Computed values

cubic Co1 Ti1 (Pm-3m, No. 221); DFT-PBE; volume 13.3 Å³ per atom
Al1 Sb1 Se2 Te1, two-dimensional structure; DFT-PBEsol (remark: without LO-TO splitting); highest zone-center phonon 318 cm⁻¹
B1 LaS; PW91; bulk modulus 80 GPa; vs expt.: bulk modulus 89 GPa (powder, synchrotron X-ray diffraction in a diamond anvil cell)
orthorhombic B2 Fe1 Pd1 (Amm2, No. 38); DFT-PBE; longest distance from Fe to its first shell of neighbours 2.229 Å